Calculated properties

formula	space group	case	theory	remark	result	measured
AuSn3	I4/mmm	-	r²SCAN	-	density of states within about 0.2 eV of the Fermi level 0.448 states/eV per atom	-
Hf2Se3Te	P3m1	-	LDA	-	computed band gap 0.00 eV	-
Rb2CdF2Cl2	P4/mmm	-	LDA	-	volume 25.1 Å³ per atom	-
Sn2SeTe	P4/mmm	+0.75% biaxial strain in the (100) plane	PBEsol	-	volume 29.1 Å³ per atom	-
TiSnPt2S8	C2/m	+2.4% biaxial strain in the (001) plane	PBE	-	volume 22.4 Å³ per atom	-
Hf2CSi	Pmc2_1	-	PBEsol	-	volume 13.9 Å³ per atom	-
Ag5CuSn2	Pmm2	-	SevenNet-l3i5 (machine-learned potential)	without LO-TO splitting	top optical phonon 138 cm⁻¹	-
Sn3S4Se2	-	freestanding sheet	PBEsol	doubtful	electron affinity 5.12 eV	-
MgHg3Se4	Pm	-	MACE-MPA-0 (machine-learned potential)	-	bulk modulus 40 GPa	-
indium(II) sulfide	I4/mcm	-	PET-OMAD-S (machine-learned potential)	-	volume 24.0 Å³ per atom	InS (Pnnm): volume 23.29 Å³/atom (diffraction)
HfZrGe2O8	P2	+1.12% shear strain between [010] and [001]	r²SCAN	-	hole mass (harmonic mean over directions) 1.665 m_e; energy relative to the unstrained cell 0.251 meV/atom; shear stress 0.666 GPa	-
CaMn2Se4	Fd-3m	-	r²SCAN	doubtful: it includes the strain energy of another functional's geometry	energy of formation -1.04 eV per atom	-